First-principles data

With r²SCAN+rVV10, we obtain for InTeS (P21/c, monoclinic) a ΔHf of -0.49 eV per atom.
With r2SCAN, we obtain for Bi3Se4 (R-3m) a ΔHf of -0.33 eV per atom. In experiments on it, the formation enthalpy is -204.5 kJ/mol (powder, 298 K, EMF of concentration cells).
With r2SCAN, we obtain for LaRu2C2 (Fddd, orthorhombic) a ΔHf of -0.20 eV per atom.
Calculations on YbGa2 (P63/mmc) with r2SCAN yield a ΔHf of -0.67 eV per atom.
With r²SCAN+rVV10, we obtain for MgBe2Se3 (Cc, monoclinic) a ΔHf of -1.06 eV per atom.
Calculations on La2SI2 (R-3m, rhombohedral) with rev-vdW-DF2 yield a ΔHf of -1.83 eV per atom.
Calculations on SrPtGe (P213, cubic) with r²SCAN+rVV10 yield a ΔHf of -0.97 eV per atom.
With rev-vdW-DF2, we obtain for CsAgCl4 (C2/c, monoclinic) a ΔHf of -1.06 eV per atom.